DFT results

| Formula | Space group | Case | Theory | Remark | Atomic volume [Å^3/atom] | experiment |
|---|---|---|---|---|---|---|
| ZnSiO3 | #8 | - | DFT-PBE | - | 11 | ZnSiO3 (C2/c): volume 11.05 Å³/atom (diffraction) |
| Pb2SnTiO6 | #99 | -1% equibiaxial strain in (001) | MACE-MPA-0 (machine-learned potential) | - | 14 | - |
| VNiGeSi | #6 | - | DFT-PBEsol | - | 13 | - |
| rh-In2O3 | - | -2% equibiaxial strain in (0001) | DFT-PBE | - | 13 | unstrained In2O3 (R-3c): volume 12.61 Å³/atom (diffraction) |
| Mo3N2 | #160 | - | PET-MAD-S 1.6 (machine-learned potential) | - | 11 | - |
| WS2 | #160 | - | DFT (LDA) | - | 17 | volume 17.74 Å³/atom (diffraction) |
| Fe8Co5Pd3 | #35 | -1.5% equibiaxial strain in (001) | EAM (force field) | doubtful: it relaxed to a cell whose proportions differ from the given one's by over 8% | 12 | - |
| PtAuSn8 | #21 | - | DFT-r2SCAN | - | 25 | - |
| PtPdAu6 | P4/mmm | +1.2% biaxial strain in the (001) plane | MACE-MPA-0 (machine-learned potential) | - | 17 | - |
| MgMnVO4 | #63 | - | PBE+U | - | 12 | - |
| zircon-type ScPO4 | - | - | DFT-PBEsol | - | 10 | volume 10.50 Å³/atom (diffraction) |
| lonsdaleite (C) | P63/mmc | - | rSCAN | - | 6 | volume 5.56 Å³/atom (diffraction) |
| W6Mo4Ni5 | #136 | - | DFT-PBE | - | 14 | - |
| BiSb | #186 | - | PBE+D3 | - | 41 | - |
| LaPt5 | #191 | [1-100] axis strained uniaxially by +1.6% | DFT-PBEsol | - | 18 | unstrained LaPt5 (P6/mmm): volume 18.42 Å³/atom (diffraction) |
| TaNbCN | #8 | [010] axis strained uniaxially by -3.6% | LAK | - | 11 | - |
| NaCuHfSe3 | Pnma | - | DFT-PBEsol | - | 22 | volume 22.00 Å³/atom (diffraction) |
| HfZrCN | #187 | - | DFT-PBE | - | 12 | - |
| HfZrN2 | P-6m2 | - | DFT-PBE | - | 12 | - |
| W4S5Se3 | P3m1 | - | PBE+D3(BJ) | - | 18 | - |
| SnSi7Ge8 | #8 | - | DFT-PBE | - | 23 | - |
| Al8Te3Se3S2 | #6 | - | PBE+D3 | - | 27 | - |
| NbRu | #123 | at a pressure of 12 GPa | rSCAN | - | 15 | NbRu (P4/mmm) at ambient pressure: volume 15.88 Å³/atom (diffraction) |
| TiW2 | #69 | - | EAM (force field) | - | 16 | - |